First-principles data

Ga6ScInN8 (R-3m) by SevenNet-0+D3(BJ) (machine-learned potential) → bulk modulus K 205 GPa
TiSnTeSSe2, sheet, +2% biaxial strain in its plane by DFT (PBE) → IP 5.60 eV
VSnS4 (P2/m) by PBE+D3(BJ) → cell volume per atom 19.5 A^3/atom
VS2 (Pa-3), -1% biaxial strain in the (001) plane by CHGNet 0.3.0 (machine-learned potential) → cell volume per atom 15.9 A^3/atom
tetragonal Ni3PtGe2Si2 (P4mm), (001) plane strained biaxially by -1% by SevenNet-l3i5 (machine-learned potential) → E_strained − E_unstrained 1.298 meV atom⁻¹, mean biaxial stress (tension positive) -1.564 GPa
ordered GaTe0.5Se0.5, two-dimensional structure, uniaxial ε = +1% along the shortest lattice translation by HSE06@PBE → theoretical smallest direct gap 1.787 eV
trigonal VHf5CN5 (P3m1), under 8 GPa by DFT (PBE) → density of states within about 0.4 eV of the Fermi energy 0.393 states/eV per atom
AuIn (P4/mmm) by DFT (PBE) → density of states within about 0.2 eV of the Fermi energy 0.296 states/eV per atom, ⟨vF⟩ 12.10 10⁵ m/s
hexagonal AlB2 (P6/mmm) by DFT (LDA) (remark: without LO-TO splitting) → highest Γ-point phonon frequency 1005 1/cm [experiment: highest zone-centre phonon 980 cm⁻¹ (hexagonal AlB2-type, Raman scattering)]
rhombohedral VHf4C5 (R-3m) by DFT (r2SCAN) → cell volume per atom 11.8 A^3/atom
orthorhombic ordered NbAs0.5P0.5 (Imm2), (001) plane strained biaxially by +1% by AM05 (remark: doubtful) → density of states within about 0.2 eV of the Fermi energy 0.172 states/eV per atom
monoclinic GaInS3 (C2/m), (100) plane strained biaxially by -1% by PBE0@PBE → theoretical smallest direct gap 2.422 eV [experiment: unstrained GaInS3 (P61): band gap 2.73 eV (imaging spectroscopic ellipsometry)]
HfSnS4, sheet by hybrid DFT (HSE06) → theoretical band gap 1.20 eV
hexagonal ordered Ta0.5Nb0.5C (P-6m2), at 5 GPa, starting from the P-6m2 structure by PET-OMat-S (machine-learned potential) → cell volume per atom 13.0 A^3/atom
tetragonal AlIrRuTi (P4mm) by DFT (PBE) → C44 112.2 GPa, Voigt-Reuss-Hill Poisson ratio ν_VRH 0.309, longitudinal sound speed in the polycrystalline material 5.690 km s⁻¹, transverse sound velocity vt of the polycrystalline aggregate 2.991 km s⁻¹, θD^el 410.1 K
rhombohedral SnPbP2 (R3m) by PET-OMAD-S+D3(BJ) (machine-learned potential) → C11 71.69 GPa, C12 21.17 GPa, C13 9.89 GPa, C33 49.32 GPa, C44 -13.03 GPa
cubic ZnO (F-43m) by WC (remark: without LO-TO splitting) → highest Γ-point phonon frequency 386 1/cm [experiment: ZnO (P63mc): highest zone-centre phonon 552 cm⁻¹ (the silent B1 mode, at 10 K, by inelastic neutron scattering, on a single crystal)]
monoclinic Al3In2BN6 (Cm) by DFT (LDA) → electron effective mass m* 0.27 mₑ
tetragonal Al3PAs2 (I-4m2), +1.5% uniaxial strain parallel to [100] by HSE06@PBE → theoretical band gap 2.01 eV
orthorhombic ordered Hf0.5Zr0.5 (Cmmm), under 3 GPa by DFT (PBE) → cell volume per atom 22.0 A^3/atom
GaAlAs2 (P3m1) by GLLB-SC → theoretical band gap 1.15 eV
Cu5Al3 (P-6m2) by SevenNet-l3i5 (machine-learned potential) → arithmetic mean of the Voigt and Reuss shear moduli 25.12 GPa, Young's modulus (Voigt–Reuss–Hill average) 70.43 GPa, C11 176.5 GPa, C12 120.5 GPa, C13 67.41 GPa, C33 214.4 GPa
rhombohedral Nb4HfC5 (R-3m) by DFT (PBE) (remark: doubtful) → density of states within about 0.2 eV of the Fermi energy 0.276 states/eV per atom
L10 FeNi by DFT (r2SCAN) → cell volume per atom 11.1 A^3/atom [experiment: volume 11.49 Å³/atom (diffraction)]
LaCu2InO4 (C2/m), +2% biaxial strain in the (001) plane by DFT (r2SCAN) (remark: without LO-TO splitting) → highest Γ-point phonon frequency 640 1/cm
orthorhombic SnZnN2 (Pca21) by DFT (PBE) → relative energy E_rel (reference: Pna21 ordering) 70.77 meV atom⁻¹
Sc2AlN3 (Immm), +3% biaxial strain in the (001) plane by DFT (r2SCAN) (remark: without LO-TO splitting) → highest Γ-point phonon frequency 612 1/cm
rhombohedral ordered Zr0.2Ti0.8N (R-3m), (10-10) plane strained biaxially by -0.8% by PET-OMat-S (machine-learned potential) → cell volume per atom 10.0 A^3/atom
GeSiO4 (P321), +2% uniaxial strain along [0001] by revPBE+D3(BJ) → cell volume per atom 16.5 A^3/atom
zinc blende BN, under 3 GPa by r2SCAN+D3(BJ) → cell volume per atom 5.8 A^3/atom [experiment: BN (F-43m) at ambient pressure: volume 5.91 Å³/atom (diffraction)]
rhombohedral VWTiC2 (R3m), under biaxial strain of +3.6% in the (0001) plane, other dimensions fixed by DFT (r2SCAN) → average nearest-neighbor distance ⟨dNN⟩ 2.126 angstrom, shortest W–neighbor distance in the first coordination shell 2.100 angstrom, longest center-to-vertex distance in the W coordination polyhedron 2.100 angstrom
TiS2 (P-3m1), -1.2% biaxial strain in the (0001) plane by GFN1-xTB (tight binding) (remark: doubtful: it relaxed to a cell whose proportions differ from the given one's by over 8%) → density of states within about 0.2 eV of the Fermi energy 0.319 states/eV per atom, ⟨vF⟩ 1.037 10⁵ m/s, E_strained − E_unstrained 1.738 meV atom⁻¹, mean biaxial stress (tension positive) -1.565 GPa